First-principles data

Crystal; Symmetry; Case; Method; Result; experiment
ordered YSn0.5Ge0.5; C2/m, No. 12; 2 + 2 superlattice; MACE-MPA-0 (machine-learned potential); "G_VRH 42.48 GPa; Young's modulus (Voigt–Reuss–Hill average) 105.5 GPa; Poisson's ratio ν_H in the Hill approximation 0.241; longitudinal wave velocity of the polycrystalline aggregate 4.540 km/s; polycrystalline transverse sound velocity 2.652 km/s; Debye characteristic temperature from elastic data 298.0 K"; -
Ni4BC; P-6m2, No. 187; 1 + 1 superlattice; SevenNet-0 (machine-learned potential); "G_VRH 19.94 GPa; Young's modulus (Voigt–Reuss–Hill average) 57.24 GPa; highest Γ-point phonon frequency of the simulation cell 624.2 cm^-1; Poisson's ratio ν_H in the Hill approximation 0.435"; -
Y4CdAuZn2; P2/m, No. 10; 2 + 2 superlattice; MACE-MPA-0 (machine-learned potential); "G_VRH 29.47 GPa; Young's modulus (Voigt–Reuss–Hill average) 76.07 GPa; Poisson's ratio ν_H in the Hill approximation 0.291; longitudinal wave velocity of the polycrystalline aggregate 3.807 km/s; polycrystalline transverse sound velocity 2.068 km/s; Debye characteristic temperature from elastic data 238.2 K"; -
ordered NdCd0.5Hg0.5; P4/mmm, No. 123; 1 + 1 superlattice; SevenNet-0 (machine-learned potential); "G_VRH 9.89 GPa; Young's modulus (Voigt–Reuss–Hill average) 27.98 GPa; Poisson's ratio ν_H in the Hill approximation 0.415; longitudinal wave velocity of the polycrystalline aggregate 2.799 km/s; polycrystalline transverse sound velocity 1.067 km/s; Debye characteristic temperature from elastic data 117.6 K"; -
ordered Mo0.5W0.5Fe3; C2/m, No. 12; 2 + 2 superlattice; EAM (force field); "G_VRH 90.85 GPa; Young's modulus (Voigt–Reuss–Hill average) 237.9 GPa; Poisson's ratio ν_H in the Hill approximation 0.310; longitudinal wave velocity of the polycrystalline aggregate 5.686 km/s; polycrystalline transverse sound velocity 2.986 km/s; Debye characteristic temperature from elastic data 428.1 K"; -
MgO; Fm-3m, No. 225; -; PBEsol0; "G_VRH 140.8 GPa; Young's modulus (Voigt–Reuss–Hill average) 334.7 GPa; second-order elastic constant C11 335.5 GPa; second-order elastic constant C12 101.2 GPa; second-order elastic constant C44 159.1 GPa; Poisson's ratio ν_H in the Hill approximation 0.189"; shear modulus 130 GPa, Young's modulus 300 GPa (rock-salt), C11 297.1 GPa (single crystal, 298 K, adiabatic), C12 95.36 GPa, C44 148 GPa (periclase, single crystal, 298 K), Poisson's ratio 0.185 (isotropic average of measured elastic constants)
CsZnAs; P6_3/mmc, No. 194; -; PET-OMAD-S (machine-learned potential); "G_VRH 22.88 GPa; Young's modulus (Voigt–Reuss–Hill average) 55.52 GPa; second-order elastic constant C11 85.62 GPa; second-order elastic constant C12 25.34 GPa; second-order elastic constant C13 9.15 GPa; second-order elastic constant C33 48.59 GPa"; -
Ca2Al2Ga2SnGe; Cmmm, No. 65; 1 + 1 superlattice; PET-OMAD-S (machine-learned potential); "G_VRH 31.91 GPa; Young's modulus (Voigt–Reuss–Hill average) 79.77 GPa; highest Γ-point phonon frequency of the simulation cell 270.7 cm^-1; Poisson's ratio ν_H in the Hill approximation 0.250; longitudinal wave velocity of the polycrystalline aggregate 4.482 km/s; polycrystalline transverse sound velocity 2.588 km/s"; -
CaYPd4Si2P2; Pmn2_1, No. 31; 2 + 2 superlattice; SevenNet-l3i5 (machine-learned potential); "G_VRH 37.51 GPa; Young's modulus (Voigt–Reuss–Hill average) 102.3 GPa; Poisson's ratio ν_H in the Hill approximation 0.363; longitudinal wave velocity of the polycrystalline aggregate 5.180 km/s; polycrystalline transverse sound velocity 2.399 km/s; Debye characteristic temperature from elastic data 312.0 K"; -
In3Ga3P4As2; C222; 1 + 1 superlattice; MACE-MPA-0 (machine-learned potential); "G_VRH 31.15 GPa; Young's modulus (Voigt–Reuss–Hill average) 80.96 GPa; Poisson's ratio ν_H in the Hill approximation 0.299; theoretical Vickers hardness (H_v, empirical model) 4.704 GPa; longitudinal wave velocity of the polycrystalline aggregate 4.843 km/s; polycrystalline transverse sound velocity 2.591 km/s"; -
PdRhAl4; P4/mmm; 1 + 1 superlattice; MACE-MPA-0 (machine-learned potential); "G_VRH 35.10 GPa; Young's modulus (Voigt–Reuss–Hill average) 94.93 GPa; Poisson's ratio ν_H in the Hill approximation 0.352; longitudinal wave velocity of the polycrystalline aggregate 5.475 km/s; polycrystalline transverse sound velocity 2.615 km/s; Debye characteristic temperature from elastic data 339.8 K"; -
Sc4Ir2CoNi; R-3m; 1 + 1 superlattice; MACE-MPA-0 (machine-learned potential); "G_VRH 56.89 GPa; Young's modulus (Voigt–Reuss–Hill average) 150.4 GPa; Poisson's ratio ν_H in the Hill approximation 0.322; longitudinal wave velocity of the polycrystalline aggregate 5.000 km/s; polycrystalline transverse sound velocity 2.564 km/s; Debye characteristic temperature from elastic data 336.8 K"; -
Ti6InSn; Pmm2, No. 25; 1 + 1 superlattice; MACE-MPA-0 (machine-learned potential); "G_VRH 33.28 GPa; Young's modulus (Voigt–Reuss–Hill average) 91.39 GPa; highest Γ-point phonon frequency of the simulation cell 199.5 cm^-1; Poisson's ratio ν_H in the Hill approximation 0.373; longitudinal wave velocity of the polycrystalline aggregate 5.235 km/s; polycrystalline transverse sound velocity 2.357 km/s"; -
CuAuAgIn; Pmm2, No. 25; 1 + 1 superlattice; PET-OMAD-S (machine-learned potential); "G_VRH 34.33 GPa; Young's modulus (Voigt–Reuss–Hill average) 93.35 GPa; highest Γ-point phonon frequency of the simulation cell 185.3 cm^-1; Poisson's ratio ν_H in the Hill approximation 0.359; longitudinal wave velocity of the polycrystalline aggregate 3.593 km/s; polycrystalline transverse sound velocity 1.683 km/s"; -
ordered Mo0.5W0.5V4; P4/n, No. 85; 2 + 2 superlattice; MACE-MPA-0 (machine-learned potential); "G_VRH 46.36 GPa; Young's modulus (Voigt–Reuss–Hill average) 129.4 GPa; Poisson's ratio ν_H in the Hill approximation 0.396; longitudinal wave velocity of the polycrystalline aggregate 5.732 km/s; polycrystalline transverse sound velocity 2.377 km/s; Debye characteristic temperature from elastic data 332.9 K"; -
AlGaSSe2; Pmm2, No. 25; 2 + 2 superlattice; PET-OMat-S (machine-learned potential); "G_VRH 18.69 GPa; Young's modulus (Voigt–Reuss–Hill average) 45.53 GPa; Poisson's ratio ν_H in the Hill approximation 0.218; longitudinal wave velocity of the polycrystalline aggregate 3.936 km/s; polycrystalline transverse sound velocity 2.364 km/s; Debye characteristic temperature from elastic data 254.9 K"; -
MgZn3Hg2Te2Se4; Cm, No. 8; -; PET-OMAD-S (machine-learned potential); "G_VRH 16.92 GPa; Young's modulus (Voigt–Reuss–Hill average) 45.60 GPa; highest Γ-point phonon frequency of the simulation cell 305.1 cm^-1; Poisson's ratio ν_H in the Hill approximation 0.347; longitudinal wave velocity of the polycrystalline aggregate 3.433 km/s; polycrystalline transverse sound velocity 1.660 km/s"; -
CoCuNiSi3; R3m, No. 160; -; PET-OMat-S (machine-learned potential); "G_VRH 36.44 GPa; Young's modulus (Voigt–Reuss–Hill average) 101.1 GPa; second-order elastic constant C11 203.6 GPa; second-order elastic constant C12 125.8 GPa; second-order elastic constant C13 119.6 GPa; second-order elastic constant C33 213.3 GPa"; -
Y2CuAgO4; P-3m1, No. 164; 2 + 2 superlattice; MACE-MPA-0 (machine-learned potential); "G_VRH 31.78 GPa; Young's modulus (Voigt–Reuss–Hill average) 86.59 GPa; Poisson's ratio ν_H in the Hill approximation 0.363; longitudinal wave velocity of the polycrystalline aggregate 5.333 km/s; polycrystalline transverse sound velocity 2.476 km/s; Debye characteristic temperature from elastic data 325.8 K"; -
LaRhPdBiAs; P4/nmm, No. 129; -; MACE-MPA-0 (machine-learned potential); "G_VRH 25.15 GPa; Young's modulus (Voigt–Reuss–Hill average) 68.95 GPa; second-order elastic constant C11 126.9 GPa; second-order elastic constant C12 69.06 GPa; second-order elastic constant C13 72.34 GPa; second-order elastic constant C33 120.0 GPa"; -
V4C2SnGe; P-6m2; 1 + 1 superlattice; PET-MAD-S 1.6 (machine-learned potential); "G_VRH 87.73 GPa; Young's modulus (Voigt–Reuss–Hill average) 219.6 GPa; highest Γ-point phonon frequency of the simulation cell 639.7 cm^-1; Poisson's ratio ν_H in the Hill approximation 0.252; longitudinal wave velocity of the polycrystalline aggregate 6.174 km/s; polycrystalline transverse sound velocity 3.558 km/s"; -
ordered Ba0.5Sr0.5O; P-3m1, No. 164; 2 + 2 superlattice; PET-OMAD-S (machine-learned potential); "G_VRH 34.30 GPa; Young's modulus (Voigt–Reuss–Hill average) 89.68 GPa; Poisson's ratio ν_H in the Hill approximation 0.307; longitudinal wave velocity of the polycrystalline aggregate 4.603 km/s; polycrystalline transverse sound velocity 2.427 km/s; Debye characteristic temperature from elastic data 306.5 K"; -
AuIn4Sb; R-3m, No. 166; -; PET-OMat-S (machine-learned potential); "G_VRH 6.33 GPa; Young's modulus (Voigt–Reuss–Hill average) 18.04 GPa; second-order elastic constant C11 49.82 GPa; second-order elastic constant C12 34.03 GPa; second-order elastic constant C13 34.01 GPa; second-order elastic constant C33 52.75 GPa"; -
PdCd2Cu2Au2; Pmm2; 1 + 1 superlattice; PET-MAD-S 1.6 (machine-learned potential); "G_VRH 27.15 GPa; Young's modulus (Voigt–Reuss–Hill average) 74.73 GPa; highest Γ-point phonon frequency of the simulation cell 189.1 cm^-1; Poisson's ratio ν_H in the Hill approximation 0.377; longitudinal wave velocity of the polycrystalline aggregate 3.443 km/s; polycrystalline transverse sound velocity 1.532 km/s"; -
HfZrNi2Si2Ge2; Pmm2, No. 25; 1 + 1 superlattice; MACE-MPA-0 (machine-learned potential); "G_VRH 78.57 GPa; Young's modulus (Voigt–Reuss–Hill average) 194.6 GPa; highest Γ-point phonon frequency of the simulation cell 330.6 cm^-1; Poisson's ratio ν_H in the Hill approximation 0.238; longitudinal wave velocity of the polycrystalline aggregate 5.408 km/s; polycrystalline transverse sound velocity 3.171 km/s"; -
Ta4CoNi; Cmme; 1 + 1 superlattice; EAM (force field); "G_VRH 50.12 GPa; Young's modulus (Voigt–Reuss–Hill average) 136.4 GPa; Poisson's ratio ν_H in the Hill approximation 0.361; longitudinal wave velocity of the polycrystalline aggregate 3.923 km/s; polycrystalline transverse sound velocity 1.831 km/s; Debye characteristic temperature from elastic data 245.8 K"; -
Ti4CrWAl2Ga2; Pm; 4 + 4 superlattice; PET-OMat-S (machine-learned potential); "G_VRH 54.36 GPa; Young's modulus (Voigt–Reuss–Hill average) 140.7 GPa; Poisson's ratio ν_H in the Hill approximation 0.294; longitudinal wave velocity of the polycrystalline aggregate 5.384 km/s; polycrystalline transverse sound velocity 2.907 km/s; Debye characteristic temperature from elastic data 383.2 K"; -
BaCuSb; P6_3/mmc, No. 194; -; PET-OMat-S (machine-learned potential); "G_VRH 29.40 GPa; Young's modulus (Voigt–Reuss–Hill average) 72.57 GPa; second-order elastic constant C11 93.58 GPa; second-order elastic constant C12 27.63 GPa; second-order elastic constant C13 23.82 GPa; second-order elastic constant C33 74.57 GPa"; -
CuAu-ordered CuInS2; P-4m2; -; PET-MAD-S 1.6 (machine-learned potential); "G_VRH 23.61 GPa; Young's modulus (Voigt–Reuss–Hill average) 63.74 GPa; second-order elastic constant C11 117.5 GPa; second-order elastic constant C12 37.69 GPa; second-order elastic constant C13 60.65 GPa; second-order elastic constant C33 86.14 GPa"; -
Sc3BiSbTe; P2/c; 2 + 2 superlattice; PET-OMAD-S (machine-learned potential); "G_VRH 38.61 GPa; Young's modulus (Voigt–Reuss–Hill average) 97.96 GPa; Poisson's ratio ν_H in the Hill approximation 0.269; longitudinal wave velocity of the polycrystalline aggregate 4.309 km/s; polycrystalline transverse sound velocity 2.424 km/s; Debye characteristic temperature from elastic data 274.7 K"; -
ordered In0.5Ga0.5As; P3m1, No. 156; 2 + 2 superlattice; MACE-MPA-0+D3(BJ) (machine-learned potential); "G_VRH 24.88 GPa; Young's modulus (Voigt–Reuss–Hill average) 65.48 GPa; Poisson's ratio ν_H in the Hill approximation 0.316; theoretical Vickers hardness (H_v, empirical model) 3.757 GPa; longitudinal wave velocity of the polycrystalline aggregate 4.152 km/s; polycrystalline transverse sound velocity 2.154 km/s"; -
Ta2Pd; P4/nmm, No. 129; -; PET-OMat-S (machine-learned potential); "G_VRH 62.21 GPa; Young's modulus (Voigt–Reuss–Hill average) 167.9 GPa; second-order elastic constant C11 246.3 GPa; second-order elastic constant C12 183.3 GPa; second-order elastic constant C13 144.1 GPa; second-order elastic constant C33 242.5 GPa"; -